DFT results

When FeIr₂Rh [No. 119] is calculated with SevenNet-l3i5 (machine-learned potential), the lowest Γ-point phonon frequency excluding acoustic modes (imaginary reported as negative) is 87.58 cm⁻¹.

When TiNiSi3 [Cmmm] is calculated with HSE06, the calculated bandgap is 0.00 eV.

When TlVN2 [Fd-3m] is calculated with SG4, the lowest Γ-point phonon frequency excluding acoustic modes (imaginary reported as negative) is -154.1 cm⁻¹ and the birefringence (ne − no) is 0.000.

When Cu₂ZnSnS₄ (CZTS) [No. 40] (+2.4% axial strain in the [100] direction) is calculated with PET-OMat-S (machine-learned potential), the E_strained − E_unstrained is 2.164 meV atom⁻¹ and the longitudinal stress in uniaxial tension (+) or compression (−) is 1.422 GPa.

When Co₃Nb₂Ru [No. 166] is calculated with rMS-RPBEl, the DOS within ~0.2 eV of EF is 1.432 states/eV per atom.

We ran SOGGA on AuO₃Pr [No. 167] (fixed PrCuO₃ cell) and found that its calculated bandgap is 0.00 eV.

We ran MACE-MPA-0 (machine-learned potential) on AuNb₈Ni₃ [No. 12] and found that its volume is 16.3 Å³ per atom.

We ran G0W0+BSE on HgF₂ (mercuric fluoride) [No. 62] and found that its index of refraction at 589 nm (excitons included) is 1.948.

When BrCs₂F₆Fe [No. 139] (+2.4% axial strain in the [110] direction) is calculated with r2SCAN, the ⟨ε⊥⟩ is -0.355 %.

We ran PBEsol on In2S3 [R-3c] (-0.5% uniaxial strain along [11-20]) and found that its calculated smallest valence-to-conduction band gap at the same k-point is 0.675 eV. As measured, unstrained In2S3 (β, I41/amd) has a smallest direct gap of 2.03 eV (300 K, optical).

We ran LDA on NO₂ScZr [No. 24] and found that its calculated bandgap is 1.98 eV.

When C₃H₆N₁₀O₃ [No. 1] (under an applied pressure of 4 GPa) is calculated with mBEEF (remark: doubtful), the electron effective mass is 4.89 m_0.

When PuSi (plutonium monosilicide) [No. 225] is calculated with HISS (remark: not the ground state), the highest spin magnetic moment among all atomic sites is 5.037 Bohr magnetons and the total-energy difference E − E_Pnma is 1069 meV atom⁻¹.

When VMnIrRh [Pmmm] is calculated with r²SCAN+rVV10 (remark: doubtful), the magnetization M is 0.53 μ_B/atom.

When Hf2Si [I4/mcm] (+3% uniaxial strain along [100]) is calculated with r2SCAN, the cell length c is 5.132 angstrom, the ρ is 11.37 g/cm3, the avg. NN distance rNN is 2.720 angstrom, the minimum distance from Si to its nearest neighbors is 2.566 angstrom, the maximum distance from Si to its first-shell neighbors is 2.825 angstrom and the ⟨ε⊥⟩ is -0.690 %. As measured, unstrained Hf2Si (I4/mcm) has c = 5.21 Å (powder) and a density of 11.685 g/cm³ (X-ray).

When O₈ScTa₂Y [No. 82] is calculated with HSE06, the calculated smallest valence-to-conduction band gap at the same k-point is 5.856 eV.